At the PBE level, rhombohedral K4ZnBiAs in R3m, No. 160 (biaxially strained by -1% in the (10-10) plane) (remark: without LO-TO splitting) shows a highest-frequency Γ mode without LO–TO splitting of 291 cm⁻¹.
At the PBEsol level, hexagonal CaMgCuS3 in P-62c, No. 190 shows a cell volume per atom of 20.6 Å³ per atom.
According to PBE, monoclinic TaNbO5 in Pm, No. 6 (uniaxial strain ε = +3% along [001]) (remark: doubtful) has a me* of 0.82 m_0.
According to PBE+D3(BJ), hexagonal MoReS4 in P-6m2, No. 187 has a formation energy from the elements of -0.70 eV atom⁻¹.
At the PBEsol level, rhombohedral Ba2N in R-3m, No. 166 shows a density of states N(E) averaged over approximately EF ± 0.2 eV of 0.665 states/eV per atom, a mean Fermi velocity ⟨vF⟩ of 2.779 10⁵ m/s, a direction-averaged ωp of 2.209 eV, an in-plane Drude plasma frequency of 2.601 eV, a Drude plasma frequency for light polarized along c of 1.055 eV and a direction-averaged ρλ of 29.97 10⁻¹⁶ Ω m².
At the PBE level, monoclinic GeC in Pm, No. 6 (uniaxial strain ε = +0.5% along [100]) shows a cell volume per atom of 12.6 Å³ per atom.
According to GW (G0W0 from PBE), GeC5 in P3m1 (+2.4% biaxial strain in the (0001) plane, other dimensions held) has a theoretical E_gap of 2.13 eV.
According to r²SCAN, rhombohedral MoRu in R-3m, No. 166 has a cell volume per atom of 14.6 Å³ per atom.
According to PBE, orthorhombic CoAuIn2 in Cmmm, No. 65 (biaxially strained by +3% in the (100) plane) has a cell volume per atom of 21.4 Å³ per atom.
At the r²SCAN level, monoclinic SnReTe4 in P2/m, No. 10 shows a ρ of 7.753 g/cm³, an average nearest-neighbor distance ⟨dNN⟩ of 2.729 angstrom, a cell length a of 6.297 angstrom, a unit-cell edge length b of 3.657 angstrom, a unit-cell edge length c of 7.614 angstrom and an angle between the a and c axes of the conventional cell of 95.21 degrees.
According to PET-OMAD-S (machine-learned potential), monoclinic TlAu3S2 in C2/m, No. 12 (remark: without LO-TO splitting) has a highest-frequency Γ mode without LO–TO splitting of 375 cm⁻¹.
At the PET-OMAD-S (machine-learned potential) level, MgO (biaxially strained by +1.2% in the (111) plane) shows a strain energy of 3.273 meV/atom and a mean biaxial stress (tension positive) of 4.545 GPa.
According to PBE, monoclinic CoAgAlAs in Pm, No. 6 has a cell volume per atom of 15.6 Å³ per atom.
According to LDA, SnPtSe4 in P-3m1 has a density of states N(E) averaged over approximately EF ± 0.2 eV of 0.199 states/eV per atom.
At the MS2 level, orthorhombic ordered Cd0.5Hg0.5S0.5Se0.5 in Pmm2, No. 25 shows a theoretical direct gap Eg,dir of 0.204 eV.
According to PET-OMat-S (machine-learned potential), rhombohedral Li2FeNi3O8 in R-3m, No. 166 (uniaxial strain ε = +1.5% along [0001]) has a cell volume per atom of 9.8 Å³ per atom.
According to PBE, monoclinic ordered Sc0.75In0.25N in C2/m, No. 12 (biaxially strained by -0.8% in the (100) plane) has a cell length a of 10.72 angstrom, a unit-cell edge length b of 3.213 angstrom, a unit-cell edge length c of 5.547 angstrom, a ρ of 5.392 g/cm³, an average nearest-neighbor distance ⟨dNN⟩ of 2.235 angstrom and a shortest bond length from In to its first coordination sphere of 2.328 angstrom.
At the PBEsol+U level, monoclinic NiAlF5 in C2/m, No. 12 (biaxially strained by -0.8% in the (001) plane) shows a magnetization M of 0.00 μB/atom.
According to PBEsol, hexagonal PdNiGe in P63/mmc, No. 194 has a ρ of 10.12 g/cm³, an average nearest-neighbor distance ⟨dNN⟩ of 2.469 angstrom, a cell length a of 4.063 angstrom, a unit-cell edge length c of 5.456 angstrom and a mean Pd-site bond distance (CN = 14) of 2.716 angstrom. When PdNiGe (PbFCl type, P4/nmm) is measured, the density is 9.74 g/cm³ (X-ray density, X-ray diffraction).
According to PBEsol, orthorhombic FeCoPtNi in Pmmm, No. 47 (uniaxial strain ε = +1.5% along [010]) has a magnetization M of 1.40 μB/atom. Experimentally, unstrained Fe0.25Co0.25Ni0.25Pt0.25 (alloy, Fm-3m) has a saturation moment per atom of 1.464 μB (magnetization isotherm at 50 K).
At the LAK level, tetragonal ordered PbS0.5Se0.5 in P4/mmm, No. 123 shows an energy relative to the Pmmm phase of 3.74 meV/atom.
According to rigid-ion Morse (force field), tetragonal ordered Sr0.5Ca0.5SnO3 in P4/mmm, No. 123 has a K0 of 157 GPa.
At the GW (G0W0 from PBE) level, cubic BAs shows a theoretical E_gap of 1.87 eV. When it is measured, the band gap is 1.81 eV (cubic).
At the PET-OMat-S (machine-learned potential) level, orthorhombic Re3Fe3Pt2 in Amm2, No. 38 (uniaxial strain ε = -3% along [001]) shows a strain energy of 11.75 meV/atom and a uniaxial normal stress (compression negative) of -9.535 GPa.
According to PBEsol, tetragonal FePt3 in P4/mmm, No. 123 has a density of states N(E) averaged over approximately EF ± 0.4 eV of 0.899 states/eV per atom and a maximum local spin moment of 3.309 Bohr magnetons. In the lab, FePt3 (Pm-3m) shows an ordered moment of 3.3 μB (for Fe, in the phase with alternating ferromagnetic (110) sheets, on a bulk sample).
At the PBEsol level, trigonal Mg4CdZnO6 in P-3m1, No. 164 shows a lowest zone-center optical phonon frequency (negative if imaginary) of 73.11 cm⁻¹.
According to PBEsol, TaNbN2 in P3m1 has a density of states N(E) averaged over approximately EF ± 0.2 eV of 0.253 states/eV per atom and a mean Fermi velocity ⟨vF⟩ of 3.267 10⁵ m/s.
At the PET-MAD-S 1.6 (machine-learned potential) level, monoclinic ordered SnS0.25Se0.25Te1.5 in Pm, No. 6 (remark: doubtful: it includes the strain energy of another functional's geometry) shows a formation energy from the elements of -0.16 eV atom⁻¹.
At the PBE+D3(BJ) level, InGa3Se3S in P3m1 (-1% biaxial strain in the (0001) plane) (remark: without LO-TO splitting) shows a highest-frequency Γ mode without LO–TO splitting of 320 cm⁻¹.
According to PET-OMat-S (machine-learned potential), cubic PbNbO3 in Pm-3m, No. 221 has a VRH shear modulus G of 60.61 GPa, a modulus of elasticity (Hill average) of 163.1 GPa, a stiffness matrix element C11 of 315.1 GPa, a stiffness matrix element C12 of 106.3 GPa, a stiffness matrix element C44 of 41.42 GPa and a Poisson's ratio (Voigt–Reuss–Hill average) of 0.345.
At the LDA level, tetragonal AlTaO4 in P-4m2, No. 115 shows a theoretical direct gap Eg,dir of 3.405 eV.
At the PET-MAD-S 1.6 (machine-learned potential) level, body-centered cubic Sr (biaxially strained by +0.8% in the (001) plane) shows a cell volume per atom of 55.8 Å³ per atom. In the lab, unstrained Sr (Fm-3m) shows a volume of 56.32 Å³/atom (diffraction).